At the HSE06+D3 level, HgInTeI (P3m1) (-1.6% biaxial strain in the (0001) plane) shows a lattice parameter a of 4.268 Å, a lattice parameter c of 9.300 Å, a density ρ of 6.450 g cm⁻³, a mean nearest-neighbor separation of 2.789 Å, a shortest In–X distance (X in the first shell) of 2.667 Å and a longest In bond length in the first coordination shell of 2.821 Å. At the DFT-r2SCAN level, ZnO2 (Pa-3) shows a lattice parameter a of 4.882 Å, a density ρ of 5.558 g cm⁻³, a mean nearest-neighbor separation of 1.695 Å, a shortest Zn–X distance (X in the first shell) of 2.101 Å and a longest Zn bond length in the first coordination shell of 2.101 Å. As measured, ZnO2 (Pa-3) has a = 4.871 Å (cubic, X-ray diffraction) and a density of 5.5 g/cm³ (298 K). At the DFT-PBEsol level, CaMn2P2 (I4/mmm) shows a lattice parameter a of 3.812 Å, a lattice parameter c of 9.885 Å, a density ρ of 4.900 g cm⁻³, a mean nearest-neighbor separation of 2.382 Å, a shortest Ca–X distance (X in the first shell) of 3.000 Å and a longest Ca bond length in the first coordination shell of 3.121 Å. According to DFT-r2SCAN, Ti4CuAl (P4/mmm) (-0.75% biaxial strain in the (110) plane) has a lattice parameter a of 2.920 Å, a lattice parameter c of 11.15 Å, a density ρ of 4.927 g cm⁻³, a mean nearest-neighbor separation of 2.743 Å, a shortest Al–X distance (X in the first shell) of 2.814 Å and a longest Al bond length in the first coordination shell of 2.920 Å. At the DFT-r2SCAN level, MgPb3S3Se (R3m) (+1.5% biaxial strain in the (0001) plane) shows a lattice parameter a of 4.166 Å, a lattice parameter c of 40.55 Å, a density ρ of 6.711 g cm⁻³, a mean nearest-neighbor separation of 2.903 Å, a shortest S–X distance (X in the first shell) of 2.751 Å and a longest S bond length in the first coordination shell of 3.006 Å. According to DFT-PBEsol, Y2Ni4AlSi3 (P-4m2) has a lattice parameter a of 3.930 Å, a lattice parameter c of 9.556 Å, a density ρ of 5.894 g cm⁻³ and a mean nearest-neighbor separation of 2.440 Å. At the HSE06+D3 level, C6H14N4O4S2 (P-1) (at 2 GPa) shows a lattice parameter a of 5.607 Å, a b of 7.056 Å, a lattice parameter c of 8.246 Å, a density ρ of 1.665 g cm⁻³, a mean nearest-neighbor separation of 1.144 Å and a shortest O–X distance (X in the first shell) of 1.212 Å. Experiment gives C6H14N4O4S2 (P-1) a = 6.03, b = 7.511, c = 8.414 Å (single crystal, 100 K, single-crystal X-ray diffraction, on the paper's own axes). At the DFT-r2SCAN level, CdHg3MgSe5 (R3m) (at 1.5 GPa) shows a lattice parameter a of 4.301 Å, a lattice parameter c of 52.47 Å, a density ρ of 6.715 g cm⁻³, a mean nearest-neighbor separation of 2.619 Å and a Se-site bond length averaged over the 4 nearest neighbours of 2.631 Å. At the DFT-r2SCAN level, Ti4CoPd (P4/mmm) shows a lattice parameter a of 3.029 Å, a lattice parameter c of 9.927 Å, a density ρ of 6.503 g cm⁻³ and a mean nearest-neighbor separation of 2.669 Å. At the DFT-PBEsol level, Sr2ZrPd3Sb4 (P-4m2) shows a lattice parameter a of 4.544 Å, a lattice parameter c of 11.56 Å, a density ρ of 7.462 g cm⁻³ and a mean nearest-neighbor separation of 2.856 Å. According to DFT-r2SCAN, Pt5Zn3 (Cmmm) (+1% uniaxial strain along [001]) has a lattice parameter a of 7.356 Å, a b of 7.917 Å, a lattice parameter c of 4.012 Å, a density ρ of 16.65 g cm⁻³, a mean nearest-neighbor separation of 2.667 Å and a shortest Pt–X distance (X in the first shell) of 2.609 Å. According to DFT-r2SCAN, Al8N2P4SbAs (Fmm2) (+4.5% uniaxial strain along [001]) has a lattice parameter a of 7.432 Å, a b of 7.453 Å, a lattice parameter c of 21.70 Å, a density ρ of 3.120 g cm⁻³, a mean nearest-neighbor separation of 2.259 Å and a shortest As–X distance (X in the first shell) of 2.423 Å. According to DFT-r2SCAN, Ga5AlP4Sb2 (P3m1) has a lattice parameter a of 4.003 Å, a lattice parameter c of 19.89 Å, a density ρ of 4.472 g cm⁻³ and a mean nearest-neighbor separation of 2.410 Å. At the DFT-r2SCAN level, Sc3HfZn4 (P4/mmm) shows a lattice parameter a of 3.306 Å, a lattice parameter c of 13.35 Å, a density ρ of 6.545 g cm⁻³ and a mean nearest-neighbor separation of 2.865 Å. According to HSE06+D3, Hf2TiS4Se2 (Cm) (-0.5% biaxial strain in the (001) plane) has a lattice parameter a of 18.51 Å, a b of 3.571 Å, a lattice parameter c of 6.105 Å, a density ρ of 5.688 g cm⁻³, a mean nearest-neighbor separation of 2.491 Å and a shortest Ti–X distance (X in the first shell) of 2.428 Å. At the r2SCAN+D3(BJ) level, HfTi3S8 (R-3m) shows a lattice parameter a of 6.929 Å, a lattice parameter c of 17.69 Å, a density ρ of 3.918 g cm⁻³ and a mean nearest-neighbor separation of 2.435 Å. At the DFT-HSE06 level, In2AlGa2P4As (Cm) shows a lattice parameter a of 20.81 Å, a b of 4.008 Å, a lattice parameter c of 5.690 Å, a density ρ of 4.327 g cm⁻³, a mean nearest-neighbor separation of 2.412 Å and a conventional unit-cell parameter β of 105.9 °. At the DFT-r2SCAN level, La2Rh4FeAs3 (P-4m2) shows a lattice parameter a of 4.224 Å, a lattice parameter c of 10.23 Å, a density ρ of 8.826 g cm⁻³ and a mean nearest-neighbor separation of 2.621 Å. According to DFT-r2SCAN, In3PAsSb (Pm) (+1% biaxial strain in the (001) plane) has a lattice parameter a of 7.671 Å, a b of 4.415 Å, a lattice parameter c of 10.66 Å, a density ρ of 5.263 g cm⁻³, a mean nearest-neighbor separation of 2.640 Å and a shortest As–X distance (X in the first shell) of 2.619 Å. At the DFT-r2SCAN level, Ru6Cu2IrCo6 (Cm) (+0.8% uniaxial strain along [001]) (remark: not the ground state) shows a lattice parameter a of 4.550 Å, a b of 7.865 Å, a lattice parameter c of 10.76 Å, a density ρ of 11.15 g cm⁻³, a mean nearest-neighbor separation of 2.577 Å and a shortest Co–X distance (X in the first shell) of 2.553 Å. According to DFT-r2SCAN, Ag2Te2S (C2/m) (+1.5% uniaxial strain along [010]) has a lattice parameter a of 17.16 Å, a b of 4.390 Å, a lattice parameter c of 7.272 Å, a density ρ of 6.097 g cm⁻³, a mean nearest-neighbor separation of 2.566 Å and a shortest S–X distance (X in the first shell) of 2.426 Å. According to DFT-PBEsol, TaPd2Cu (I4/mmm) has a lattice parameter a of 3.845 Å, a lattice parameter c of 7.731 Å, a density ρ of 13.29 g cm⁻³ and a mean nearest-neighbor separation of 2.719 Å. According to DFT-r2SCAN, MgPd4Zn2Ga (Cmmm) has a lattice parameter a of 5.797 Å, a b of 17.46 Å, a lattice parameter c of 6.850 Å, a density ρ of 9.346 g cm⁻³, a mean nearest-neighbor separation of 2.650 Å and a shortest Zn–X distance (X in the first shell) of 2.652 Å. According to DFT-r2SCAN, PbGe2SSe2 (Imm2) has a lattice parameter a of 3.943 Å, a b of 5.755 Å, a lattice parameter c of 13.21 Å, a density ρ of 6.011 g cm⁻³, a mean nearest-neighbor separation of 2.657 Å and a shortest S–X distance (X in the first shell) of 2.753 Å. According to r2SCAN+D3(BJ), C7H7N5O2S (P-1) has a lattice parameter a of 6.819 Å, a b of 7.107 Å, a lattice parameter c of 10.16 Å, a density ρ of 1.642 g cm⁻³, a mean nearest-neighbor separation of 1.168 Å and a shortest H–X distance (X in the first shell) of 1.010 Å. In the lab, it shows a = 7.04, b = 7.171, c = 10.367 Å (single crystal, 296 K, single-crystal X-ray diffraction, on the paper's own axes). According to DFT-r2SCAN, La2HfRh4Ge3 (P-4m2) has a lattice parameter a of 4.203 Å, a lattice parameter c of 10.86 Å, a density ρ of 9.398 g cm⁻³ and a mean nearest-neighbor separation of 2.670 Å. At the DFT-PBEsol level, CrWN2 (R3m) (spins up-up-down) shows a lattice parameter a of 2.858 Å, a lattice parameter c of 15.80 Å, a density ρ of 11.75 g cm⁻³ and a mean nearest-neighbor separation of 2.098 Å. According to DFT-HSE06, Pb3ZnSSe3 (Amm2) (at 1 GPa) has a lattice parameter a of 4.212 Å, a b of 11.45 Å, a lattice parameter c of 9.036 Å, a density ρ of 7.285 g cm⁻³, a mean nearest-neighbor separation of 2.653 Å and a shortest Pb–X distance (X in the first shell) of 2.743 Å. According to DFT-PBEsol, Ni3Co (P6_3/mmc) (-1.2% biaxial strain in the (0001) plane) has a lattice parameter a of 4.839 Å, a lattice parameter c of 4.035 Å, a density ρ of 9.538 g cm⁻³, a mean nearest-neighbor separation of 2.413 Å, a shortest Ni–X distance (X in the first shell) of 2.411 Å and a longest Ni bond length in the first coordination shell of 2.457 Å. According to DFT-PBEsol, Zn2Ni12CuAg (Cmmm) (-1.5% biaxial strain in the (001) plane) has a lattice parameter a of 6.890 Å, a b of 9.952 Å, a lattice parameter c of 5.098 Å, a density ρ of 9.562 g cm⁻³, a mean nearest-neighbor separation of 2.416 Å and a shortest Ni–X distance (X in the first shell) of 2.384 Å. According to HSE06+D3, C13H6Cl2N3O2 (P2_1/c) has a lattice parameter a of 7.110 Å, a b of 15.80 Å, a lattice parameter c of 12.58 Å, a density ρ of 1.609 g cm⁻³, a mean nearest-neighbor separation of 1.207 Å and a conventional unit-cell parameter β of 116.3 °. In experiments on it, a = 7.134 Å (single crystal, 293 K, single-crystal X-ray diffraction, on the paper's own axes). According to DFT-r2SCAN, BaSrMnZn2As2O2 (I4mm) (-0.5% biaxial strain in the (001) plane) has a lattice parameter a of 4.159 Å, a lattice parameter c of 19.21 Å, a density ρ of 5.921 g cm⁻³, a mean nearest-neighbor separation of 2.427 Å, a shortest Sr–X distance (X in the first shell) of 2.617 Å and a longest Sr bond length in the first coordination shell of 2.617 Å.